PaH₂ (R-3m, #166)
functional: r2SCAN
mean atomic volume: 12.4 Å³ per atom

lautite (CuAsS) (Pnma, #62)
functional: r²SCAN+rVV10
mean atomic volume: 19.0 Å³ per atom
lab value: volume = 19.37 Å³/atom (diffraction)

C15 LuIr₂
functional: r2SCAN
mean atomic volume: 17.3 Å³ per atom
lab value: volume = 17.30 Å³/atom (diffraction)

BeTe (P4/nmm, #129)
functional: HSE06+D3
mean atomic volume: 21.7 Å³ per atom

Zr6FeBi2 (P-62m)
functional: r2SCAN
mean atomic volume: 22.3 Å³ per atom

Pa₂GaSb₃ (P-4m2, #115)
functional: r²SCAN+rVV10
mean atomic volume: 25.8 Å³ per atom

NaCaCu2Sb4 (P4mm)
functional: PBEsol
mean atomic volume: 23.0 Å³ per atom

La₂GeI₂ (R-3m, #166)
functional: r²SCAN+D4
mean atomic volume: 38.1 Å³ per atom
lab value: volume = 37.51 Å³/atom (diffraction)

Os₂AlSi (P2₁, #4)
functional: r2SCAN
mean atomic volume: 13.6 Å³ per atom

Cs₂RbNa₂H₅ (I4/mmm, #139)
functional: r²SCAN+rVV10
mean atomic volume: 23.0 Å³ per atom

WSF₄ (I4mm, #107)
functional: r²SCAN+rVV10
mean atomic volume: 17.7 Å³ per atom
lab value: WSF4 (Pca21): volume = 18.40 Å³/atom (diffraction)

CaMgIn (P-62m, #189)
functional: r2SCAN
mean atomic volume: 27.4 Å³ per atom